Simulation summary

MS2 gives Li5PS (P4/mmm) a volume per atom of 14.0 Å³/atom.
In experiments on unstrained Nb12O29 (C2/m), the volume is 13.96 Å³/atom (diffraction). GGA-PBEsol predicts that Nb12O29 (C2/m) (+0.8% biaxial strain in the (100) plane) has a volume per atom of 14.0 Å³/atom.
PET-OMat-S (machine-learned potential) gives MgPt5Sn (P4/mmm) a bulk modulus B of 160 GPa.
LMBJ predicts that Pb2ZnO3 (P-3m1) has a conduction-band effective mass of 0.33 m0.